First-principles data

Crystal; Symmetry; Functional; Theoretical E_gap [eV]; expt.
tungsten sulfoselenide; P3̄m1; HSE06; 1.4; WSeS (P3m1): optical gap 1.84 eV (film, 1 layer, photoluminescence band centre)